Computed values

MACE-MPA-0 (machine-learned potential) predicts that hexagonal HfSiC2 (P6_3mc, hexagonal) (remark: doubtful: it relaxed to a cell whose proportions differ from the given one's by over 8%) has an elastic constant C44 of 45.46 GPa.
PBEsol gives hexagonal Pd6Ge2Si (P-6, hexagonal) (remark: doubtful: it includes the strain energy of another functional's geometry) a formation energy per atom of -0.61 eV/atom.
PET-OMAD-S (machine-learned potential) predicts that trigonal sulfur (P3_221, trigonal) (remark: doubtful: it includes the strain energy of another functional's geometry) has a ΔE (vs. Pm-3m phase) of -397.4 meV atom⁻¹.
optB88-vdW predicts that tetragonal Li2BiAsO6 (P4/m, tetragonal) (at 6 GPa) has a volume per atom of 11.5 Å3/atom.
PBE0@PBE gives trigonal Mg4GeSiO8 (P3m1, trigonal) a computed minimum direct energy gap of 6.577 eV.
PET-OMat-S+D3(BJ) (machine-learned potential) predicts that CdZn3S4 (P3m1) (+3% biaxial strain in the (0001) plane) has a strain energy Es of 14.51 meV atom⁻¹ and a half-trace of the in-plane stress tensor (compression negative) of 3.577 GPa.
PBEsol gives monoclinic In2NbSbO8 (Cm, monoclinic) a computed electronic band gap of 1.88 eV.
In experiments on unstrained CuS (P63/mmc), the volume is 17.01 Å³/atom (diffraction). optB88-vdW gives tetragonal copper(II) sulfide (P4_2/mmc, tetragonal) (+0.8% uniaxial strain along [100]) a volume per atom of 18.7 Å3/atom.
r2SCAN gives WC-type molybdenum monocarbide a volume per atom of 10.3 Å3/atom.
r2SCAN predicts that monoclinic tungsten molybdenum nitride W3Mo5N8 (C2/m, monoclinic) (+2% uniaxial strain along [001], other dimensions held) has an electronic density of states near the Fermi level (within about 0.4 eV) of 0.424 states/eV per atom, a strain energy Es of 6.712 meV atom⁻¹ and a tension-positive uniaxial stress of 10.48 GPa.
When unstrained SiC (α, wurtzite, P63mc) is measured, the electron mass is 0.6 m_e. RPBE gives SiC (P3m1) (+2% uniaxial strain along [0001]) an electron band mass of 0.36 m_e.
rev-vdW-DF2 predicts that NbTiSSe3 (P3m1) (at 3 GPa) has an electronic density of states near the Fermi level (within about 0.2 eV) of 0.497 states/eV per atom.
As measured, KMgF3 (Pm-3m) has an electronic permittivity of 2.04 (cubic perovskite) and a refractive index of 1.404 (powder, at 589 nm, grain immersion). PBE predicts that perovskite KMgF3 (Pm-3m) has a mean electronic dielectric constant ε∞ of 2.101, an orientationally averaged refractive index in the long-wavelength limit of 1.450 and a birefringence n∥ − n⊥ relative to the optic axis of 0.000.
PBEsol gives Pt2AuAg (C2/m) (+1.12% shear strain between [100] and [010]) an average nearest-neighbor distance of 2.780 Å, a shortest Au–neighbor distance in the first coordination shell of 2.782 Å and a longest Au–neighbour distance in the first coordination sphere of 2.851 Å.
PBE+D3(BJ) gives WNbS3Te (P-6m2) a formation energy per atom of -0.81 eV/atom.
LDA predicts that orthorhombic arsenic pentoxide (Fdd2, orthorhombic) (+2.4% biaxial strain in the (100) plane) has a strain energy Es of 2.922 meV atom⁻¹ and a half-trace of the in-plane stress tensor (compression negative) of 1.327 GPa.